First-principles data

* tungsten molybdenum silicide W3MoSi8 in No. 10, (010) biaxial strain, ε = -1.2%: GGA-PBEsol V/N 13.1 Å³ per atom
* ScCuSTe in No. 25: PET-OMAD-S (machine-learned potential) V/N 20.7 Å³ per atom
* W3GeSi5 in No. 8: GGA-PBEsol V/N 13.7 Å³ per atom
* Co4GeSi3 in No. 146, +1% uniaxial strain parallel to [11-20]: GFN1-xTB (tight binding) V/N 11.6 Å³ per atom
* Ni-Cu compound NiCu in No. 12, +2.4% uniaxial strain parallel to [010]: CHGNet 0.3.0 (machine-learned potential) V/N 11.3 Å³ per atom
* zirconium titanium nitride Zr2Ti3N5 in No. 166: GGA-PBE V/N 10.6 Å³ per atom
* Ga2NAs in No. 160: GGA-PBE V/N 17.4 Å³ per atom
* magnesium zinc oxide MgZn2O3 in No. 8, Cm chemical order, 44% hetero-pairs: SevenNet-l3i5+D3(BJ) (machine-learned potential) V/N 12.1 Å³ per atom
* potassium lithium tantalum oxide KLiTa2O6 in No. 25, +1.6% uniaxial strain parallel to [010]: MACE-MPA-0 (machine-learned potential) V/N 13.1 Å³ per atom
* Al2O3 in Pnma: GGA-PBE V/N 8.4 Å³ per atom [lab value: Al2O3 (R-3c): volume 8.50 Å³/atom (diffraction)]
* titanium hafnium oxide TiHfO4 in No. 216: GGA-PBE V/N 27.4 Å³ per atom
* HfSi5Ge6 in No. 8: WC V/N 22.8 Å³ per atom